When O₄SiTi (Cmmm, No. 65) (uniaxial [001] strain of +1.5%) is calculated with SevenNet-l3i5 (machine-learned potential), the V/N is 9.4 Å3/atom. When Pb₂Se₅Sn₈Te₅ (Cm, No. 8) (under biaxial strain of -2.4% in the (001) plane) is calculated with DFT-r2SCAN, the longest Se–neighbour distance in the first coordination sphere is 3.329 Å and the lattice strain perpendicular to the (001) planes is 2.558 %. We ran r2SCAN+rVV10 on C₃GeSi₂ (P3m1, No. 156) and found that its enthalpy of formation is 0.50 eV per atom. When AuPdPtSn (F-43m, No. 216) is calculated with MACE-MPA-0 (machine-learned potential), the single-crystal elastic constant C11 is 128.1 GPa, the single-crystal elastic constant C12 is 157.2 GPa and the single-crystal elastic constant C44 is 51.09 GPa. When La₃Pb (Pm-3m, No. 221) is calculated with DFT-PBEsol, the B_0 is 46 GPa. We ran PET-MAD-S 1.6 (machine-learned potential) on SZr (P4/nmm, No. 129) (remark: doubtful: it relaxed to a cell whose proportions differ from the given one's by over 8%) and found that its V/N is 18.6 Å3/atom. As measured, SZr (P4/nmm) has a volume of 19.88 Å³/atom (diffraction). We ran DFT-PBE on Ge₃Si₂Sn (I-4m2, No. 119) (under biaxial strain of -3% in the (001) plane) (remark: doubtful: the gap is so narrow that the bands may be crossed or inverted) and found that its theoretical band-gap energy is 0.13 eV. When C₂SiTi (P3m1, No. 156) is calculated with DFT-r2SCAN, the hole eff. mass (directional harmonic avg.) is 0.652 mₑ. When matlockite-type SrFBr (P4/nmm) (+5.4% shear strain between [001] and [110]) is calculated with DFT-PBEsol, the theoretical band-gap energy is 4.93 eV. We ran DFT (LDA) on B₅InN₃P₃ (P-6m2, No. 187) (remark: doubtful) and found that its N(E) within ~0.4 eV of E_F is 0.067 states/eV per atom. We ran DFT-r2SCAN on AlAsBiGa (I2₁2₁2₁, No. 24) (in the GaAlAsSb lattice) and found that its Debye temperature from elastic constants is 270.8 K. When C40 VSi2 (P6422) (-3% uniaxial strain along [11-20]) is calculated with rev-vdW-DF2, the N(E) within ~0.2 eV of E_F is 0.589 states/eV per atom. When ZrTi2 (I4/mmm) is calculated with DFT-PBE, the V/N is 19.3 Å3/atom. We ran TPSS on WC-type NbN (P-6m2) (+2% uniaxial strain along [0001]) and found that its theoretical band-gap energy is 0.00 eV. In experiments on unstrained NbN (phase not stated), the band gap is 0 eV (a metal, no gap). When La2MnAlO6 (P4/mmm) is calculated with DFT (LDA), the net magnetic moment μ is 0.35 Bohr magnetons per atom. When HfSSe (P3m1, No. 156) is calculated with MACE-MPA-0+D3(BJ) (machine-learned potential), the V/N is 22.7 Å3/atom. When AsGa₄P₂Sb (I-4, No. 82) (under biaxial strain of +1.6% in the (110) plane) is calculated with HSE06@PBE, the theoretical direct band gap is 1.218 eV. When Ga₂ScZr (Pmmm, No. 47) is calculated with DFT-PBEsol, the N(E) within ~0.2 eV of E_F is 0.795 states/eV per atom and the avg. Fermi velocity v_F is 3.427 10⁵ m/s. We ran LAK on O₆PbSrTi₂ (P4/mmm, No. 123) (at 12 GPa) and found that its V/N is 11.7 Å3/atom. When Al₂LaO₆Sc (P4/nbm, No. 125) is calculated with DFT-r2SCAN (remark: doubtful: it includes the strain energy of another functional's geometry), the enthalpy of formation is -3.46 eV per atom. We ran DFT-PBE on Nb₂S₂SeTe (P3m1, No. 156) (remark: doubtful: it includes the strain energy of another functional's geometry) and found that its enthalpy of formation is -0.82 eV per atom. When alpha-cristobalite O₂Si ([110], [001] shear strain component = +0.75%) is calculated with DFT-PBEsol, the mean NN distance is 1.618 Å, the distance from silicon to the closest atom in its first coordination shell is 1.618 Å and the longest Si–neighbour distance in the first coordination sphere is 1.620 Å. We ran DFT-PBEsol on CoFe₂Ni₂Pt₃ (Pmm2, No. 25) (under biaxial strain of +0.5% in the (001) plane) and found that its V/N is 12.6 Å3/atom. We ran optB88-vdW on Au2Ag (P63/mmc) (remark: doubtful: it includes the strain energy of another functional's geometry) and found that its enthalpy of formation is 0.05 eV per atom. When SnGe (Fm-3m) is calculated with DFT-PBEsol, the V/N is 23.9 Å3/atom. We ran DFT-PBE on cubic LiO₃W (Pm-3m, No. 221) and found that its V/N is 11.9 Å3/atom. We ran DFT (LDA) on ordered InP₀.₂₅As₀.₇₅ (Pmm2, No. 25) (under biaxial strain of +3.6% in the (001) plane) (remark: doubtful) and found that its strain-induced change in total energy is 15.01 meV atom⁻¹. We ran DFT-PBEsol on ordered Sn₀.₅Si₀.₅O₂ (C2, No. 5) (remark: without LO-TO splitting) and found that its highest phonon wavenumber at q = 0 (without LO–TO splitting) is 1131 cm-1. We ran GW (G0W0@PBE) on LaOPZn (P4/nmm, No. 129) and found that its theoretical band-gap energy is 1.44 eV. Experiment gives LaOPZn (P4/nmm) a band gap of 1.5 eV (approximate). We ran DFT-PBE on CoGaNa₂O₄ (P-3m1, No. 164) (at 10 GPa) and found that its a-axis length is 2.918 Å, its cell length c is 10.37 Å, its D_calc is 5.182 g/cm^3, its mean NN distance is 2.052 Å, its distance from cobalt to the closest atom in its first coordination shell is 1.939 Å and its longest Co–neighbour distance in the first coordination sphere is 1.939 Å. When NiSi₂ (Fm-3m, No. 225) (uniaxial [111] strain of +1%) is calculated with GFN1-xTB (tight binding), the lowest optical phonon frequency at Γ (imaginary shown as negative) is 174.4 cm-1. When ReRuTa₂ (Fm-3m, No. 225) is calculated with DFT-PBEsol, the V/N is 15.7 Å3/atom.